Lattice constant a, by material and method

gamma-InSe (R3m). Calculations give 3.973 Å with LDA, 4.034 Å with SCAN, 4.087 Å with PBE, 4.008 Å with PBEsol, 4.043 Å with r2SCAN, 4.022 Å with r2SCAN0, 4.037 Å with PBE0 and 4.04 Å with HSE06. Experiment gives 4.005 Å (rhombohedral, X-ray diffraction), 4 Å (rhombohedral, X-ray diffraction) and 4.002 Å (γ, single crystal).

tetragonal U3Si. Calculations give 6.006 Å with PBE, 5.867 Å with revPBE+D3, 6.055 Å with HSE06, 5.956 Å with r2SCAN, 5.892 Å with PBE0, 5.969 Å with vdW-DF3-opt2, 5.871 Å with LDA and 5.87 Å with MS2. Experiment gives 6.029 Å (U3Si type, body-centered tetragonal), 6.03 Å (δ, tetragonal) and 6.017 Å (body-centered tetragonal, X-ray diffraction).

Y2Pd2Pb (P4/mbm). Calculations give 7.709 Å with PBEsol and 7.785 Å with r2SCAN. In the lab it is 7.726 Å (diffraction).

KCrF3 (I4/mcm). Calculations give 5.828 Å with PBEsol. Experiment gives 6.03 Å (tetragonal distorted perovskite) and 4.274 Å (tetragonal distorted perovskite).

hexagonal Ag2O (P-3m1). Calculations give 3.196 Å with PBE, 3.088 Å with PBEsol, 3.039 Å with LDA and 3.178 Å with r2SCAN. Experiment gives 3.072 Å (CdI2 type (C6), high-pressure phase).

Mn5Al8 (R3m). Calculations give 12.47 Å with PBEsol. Measurements give 12.63 Å (powder diffraction).

C15 CeMg2 (Fd-3m). Calculations give 8.498 Å with PBEsol. In the lab it is 8.733 Å (Cu2Mg type, X-ray diffraction), 8.71 Å (MgCu2 type), 8.72 Å (C15, phase stable at 615-750 C) and 8.7 Å (MgCu2 type).

cubic TaN. Calculations give 4.397 Å with r2SCAN, 4.417 Å with PBE, 4.359 Å with LDA, 4.356 Å with HSEsol, 4.397 Å with vdW-DF3-opt2, 4.374 Å with HSE06, 4.399 Å with optB86b-vdW and 4.379 Å with PBEsol. Experiment gives 4.323 Å (cubic, powder) and 4.344 Å (NaCl type).

Hf2GaSb3 (P-4m2). Calculations give 3.908 Å with r2SCAN and 3.878 Å with PBEsol. Measurements give 3.898 Å (X-ray powder diffraction).

Be2C (Fm-3m). Calculations give 4.328 Å with BEEF-vdW, 4.321 Å with r2SCAN, 4.315 Å with SCAN, 4.306 Å with HSE06, 4.254 Å with HSE06+D3, 4.345 Å with BLYP, 4.328 Å with PBE and 4.306 Å with PBE0. Measurements give 4.33 Å (CaF2 type), 4.339 Å (cubic), 4.342 Å (fluorite type) and 4.34 Å (CaF2 type).

tau-boride Ni21B6Sn2. Calculations give 10.57 Å with PBE. Experiment gives 10.59 Å (C6Cr23 type).

CeRh2Ge2 (I4/mmm). Calculations give 4.107 Å with PBEsol. In the lab it is 4.16 Å (CeAl2Ga2 type) and 4.15 Å (ThCr2Si2 type).

Nb3Cl8 (P-3m1). Calculations give 6.712 Å with PBE+D3(BJ). Measurements give 6.744 Å (hexagonal) and 6.746 Å (300 K, synchrotron powder XRD).

hexagonal Rb3Bi. Calculations give 8.399 Å with r2SCAN. In the lab it is 6.42 Å (Na3As type).

BaAg5 (P6/mmm). Calculations give 5.731 Å with PBEsol and 5.87 Å with r2SCAN. Measurements give 5.72 Å (diffraction), 5.803 Å (diffraction) and 5.71 Å (D2d).

Zr5CuSb3 (P63/mcm). Calculations give 8.614 Å with r2SCAN and 8.633 Å with PBE. In the lab it is 8.526 Å (Hf5Sn3Cu type).